MgNbGa2 (P4/mmm) by LDA -> incompressibility 118 GPa
ZrTi3Si4 (Pm) by HSE06 -> computed E<sub>gap</sub> 0.0 eV
CaCu3Ge (P4mm) by HSE06 -> electronic density of states near the Fermi level (within about 0.2 eV) 0.305 states/eV per atom
BaYF<sub>5</sub> (P4/mmm), biaxially strained by -1.5% in the (001) plane by PBEsol -> lowest optical phonon frequency at Γ (imaginary shown as negative) 89.89 1/cm, average high-frequency dielectric constant 2.745, static refractive index n(0) averaged over directions 1.657, signed birefringence (n<sub>ε</sub> − n<sub>ω</sub>) -0.023
Lu<sub>3</sub>N<sub>2</sub> (P-3m1) by HSE06 -> computed E<sub>gap</sub> 0.0 eV
HgPbSe<sub>2</sub> (Cm), pressure: 4 GPa by PBEsol -> V/N 25 Å3/atom
NiC<sub>2</sub>N<sub>2</sub>S<sub>2</sub> (P-1) by HSE06 -> maximum spin magnetic moment on a single atom 1.590 μ_B [experimental value: NiC2N2S2 (C2/m): ordered moment 1.75 μB (for Ni, at 1.5 K, by neutron diffraction, on a powder)]
HfCaNa2Te4 (P2/m, No. 10) by HSE06 -> ΔE<sub>f</sub> -1.2 eV atom⁻¹
Gd<sub>3</sub>Pd<sub>2</sub>Rh<sub>4</sub>In<sub>3</sub> (Imm2) by PET-OMat-S (machine-learned potential) -> frequency of the highest optical mode at Γ in the computed cell 154.9 1/cm
Zn<sub>3</sub>Se<sub>2</sub>O (Cmc2<sub>1</sub>) by r2SCAN -> average electron effective mass 0.14 mₑ
Mg4SeTe3 (I-42m), +1.6% biaxial strain in the (001) plane by GW (G0W0 from PBE) -> computed E<sub>gap</sub> 3.4 eV
CuCd<sub>2</sub>As<sub>2</sub>O<sub>8</sub> (P-1) by B3LYP -> magnetic moment 0.1 μ_B/atom
HfNF (R-3m) by r²SCAN+rVV10+SOC -> direction-averaged hole mass m<sub>h</sub> (harmonic mean) 1.371 mₑ
HfZr<sub>2</sub>MoN<sub>4</sub> (P2/m) by HSE06 -> electronic density of states near the Fermi level (within about 0.2 eV) 0.161 states/eV per atom
InGa<sub>4</sub>BAs<sub>6</sub> (P3m1) by PBEsol -> V/N 22 Å3/atom
Li<sub>6</sub>AsBi (P-6m2) by PBEsol -> incompressibility 30 GPa
ordered VSe<sub>0.75</sub>S<sub>1.25</sub> (Cm) by HSE06+D3(BJ) -> V/N 18 Å3/atom
SrZn<sub>2</sub>P<sub>2</sub> (I4/mmm) by PET-OMat-S (machine-learned potential) -> lowest optical phonon frequency at Γ (imaginary shown as negative) 70.66 1/cm
2H-tantalum disulphide (P6<sub>3</sub>/mmc), -1.5% uniaxial deformation along [11-20] by HSE06+D3(BJ) (remark: without LO-TO splitting) -> highest optical phonon frequency at Γ 424 1/cm [experimental value: unstrained TaS2 (2H, P63/mmc): highest zone-centre phonon 404 cm⁻¹ (single crystal, 300 K, Raman spectroscopy)]
Sr<sub>2</sub>ScPO<sub>6</sub> (Fm-3m) by PBEsol -> Debye temperature derived from elastic moduli 709.7 K
ω-Zr (P6/mmm) by PBEsol -> lowest optical phonon frequency at Γ (imaginary shown as negative) 67.68 1/cm
ordered SnSb<sub>1.5</sub>As<sub>1.5</sub> (Fmm2) by HSE06 -> computed E<sub>gap</sub> 0.0 eV
Sr<sub>2</sub>ZnTe<sub>2</sub>F<sub>2</sub> (P-4m2), ε<sub>biax</sub> = +3.6% in the (100) plane, all other strains zero by DD-RSH-CAM -> computed E<sub>gap</sub> 2.7 eV
B3As2Sb (P3m1) by evGW0@r²SCAN -> computed E<sub>gap</sub> 1.3 eV